First-principles data

Q: What does GGA-PBE give for LuAl3O6 (lutetium aluminum oxide) [R-3]?
A: The density is 5.900 g/cm³, the mean distance to the nearest neighbour is 1.919 Å, the lattice constant a is 5.016 Å, the lattice constant c is 27.27 Å and the mean distance from Lu to its 6 nearest neighbours is 2.178 Å.

Task: estimate the GGA-PBEsol result for CaMnZn2 intermetallic [P4/nmm].
Answer: volume 20 Å³ per atom

Q: What does GGA-PBE give for Y3TlZnAs3P [R3m]?
A: The energy of formation is -0.8 eV per atom.

Q: What does PW91 give for wurtzite ZnTe [P63mc]?
A: The theoretical smallest direct gap is 1.070 eV.
Measurements on ZnTe (P63mc) find a band gap of 2.3 eV (nanostructure, micro-photoluminescence of single nanowires at room temperature).

Q: What does MACE-MPA-0 (machine-learned potential) give for the neutral point defect V_As (next to 3 Al and 1 In) in InGaAlAs3 (indium gallium aluminum arsenide) [P3m1] (24-atom cell, from the pure elements)?
A: The defect formation energy is 2.7 eV.

Q: What does DFT-LDA give for ordered Cs0.5K0.5F [P4/mmm]?
A: The volume is 21 Å³ per atom.

Q: What does MACE-MPA-0 (machine-learned potential) give for the neutral point defect V_Ni (site 2 of 2) in NaLaNi4Si2 (sodium lanthanum nickel silicide) [P-6m2] (32-atom cell, from the pure elements)?
A: The defect formation energy is 0.5 eV.

Task: estimate the GGA-PBE result for ordered Mg0.5Zn0.5O(11-20) [P3m1] (8.2 Å film).
Answer: ionization potential 5.6 eV

Q: What does SCAN give for Mg3ZnSe2S2 [P4/mmm] (remark: doubtful: it includes the strain energy of another functional's geometry)?
A: The energy of mixing from Mg3ZnS4 and Mg3ZnSe4 in the Pm-3m structure is 13.51 meV/atom.

Q: What does GGA-PBE give for the (11-20) facet of WAlN2 (tungsten aluminum nitride) [P3m1] (4.5 Å film)?
A: The density of states within about 0.2 eV of the Fermi level is 0.236 states/eV per atom.

Task: estimate the PET-MAD-S 1.6+D3(BJ) (machine-learned potential) result for InGaAlBP4 [Cm].
Answer: volume 19 Å³ per atom

Q: What does rev-vdW-DF2 give for a neutral O vacancy (site 1 of 2) in SrTiO3 [Amm2] (40-atom cell, from the pure elements) (remark: doubtful: it includes the strain energy of another functional's geometry)?
A: The defect formation energy is 5.6 eV.

Task: estimate the RPBE result for a sheet of NbWS4 [Cm] (2 layers).
Answer: density of states within about 0.2 eV of the Fermi level 0.450 states/eV per atom

Task: estimate the SevenNet-l3i5 (machine-learned potential) result for the neutral point defect V_La in La4InSnGe4 (lanthanum indium tin germanide) [P4/m] (30-atom cell, from the pure elements).
Answer: defect formation energy 2.8 eV

Task: estimate the GGA-PBEsol result for η2-AlCu(100) (5.9 Å film).
Answer: work function 4.3 eV

Task: estimate the non-SCC DFTB+LJ (tight binding) result for a 2D sheet of BN [P-6m2] (3 layers) (remark: doubtful: it includes the strain energy of another functional's geometry).
Answer: cleavage energy 0.6 J/m²

Task: estimate the GGA-PBEsol result for LiAuAsCl(010) [Pmmn] (7.1 Å film).
Answer: work function 4.8 eV

Q: What does r2SCAN meta-GGA give for the (001) facet of clausthalite (PbSe) (12.5 Å film)?
A: The electron affinity is 3.3 eV.
Experiment gives PbSe (Fm-3m) an electron affinity of 4.2 eV.

Q: What does GFN1-xTB (tight binding) give for NbMoSe2S2 [P-6m2]?
A: The density of states within about 0.4 eV of the Fermi level is 0.535 states/eV per atom.

Q: What does GGA-PBEsol give for the point defect As_Si in Be4NiSi (beryllium nickel silicide) [F-43m] (1 in 8)?
A: The substitution energy is 1.2 eV.

Task: estimate the PBE+D4 result for a 2D sheet of ordered InTe0.5Se0.5 [R3m] (3 layers) (remark: doubtful).
Answer: ionization potential 4.8 eV

Task: estimate the GGA-PBE result for beta-Y2Si2O7(110) (5.4 Å film).
Answer: surface energy 1.0 J/m²

Q: What does PET-MAD-S 1.6 (machine-learned potential) give for the point defect Al_Si in TaSi2 (tantalum silicide) [P3212] (1 in 18)?
A: The substitution energy is 0.1 eV.

Q: What does HSE06@PBE give for scheelite-type SrMoO4(001) [I41/a] (9.1 Å film)?
A: The ionization potential is 8.4 eV.

Task: estimate the SevenNet-l3i5+D3(BJ) (machine-learned potential) result for Li2TaNbO6 (lithium tantalum niobium oxide) [R-3].
Answer: bulk modulus 142 GPa

Task: estimate the WC result for pyrite-type PtSb2 [Pa-3].
Answer: density of states within about 0.4 eV of the Fermi level 0.188 states/eV per atom

Task: estimate the r2SCAN meta-GGA result for Pb2HfSnO6 [Pmm2].
Answer: volume 14 Å³ per atom

Task: estimate the GGA-PBEsol result for the (11-20) facet of Co2Pd intermetallic [P-3m1] (6.4 Å film).
Answer: work function 4.6 eV

Q: What does PBE+D3(BJ) give for a 2D sheet of Ta3Br8 (tantalum bromide) [P-3m1] (2 layers)?
A: The cleavage energy is 0.3 J/m².

Q: What does HSE06@PBE give for the (100) surface of Pb2SSe [P4/nmm] (6.4 Å film)?
A: The electron affinity is 3.8 eV.

Task: estimate the GGA-PBEsol result for the neutral point defect S_Bi in Bi2O2S [I4/mmm] (25-atom cell, from the pure elements).
Answer: defect formation energy 2.9 eV

Task: estimate the GGA-PBE result for the (010) facet of PdNiSi2 (palladium nickel silicide) [Pmc21] (11.9 Å film).
Answer: work function 4.3 eV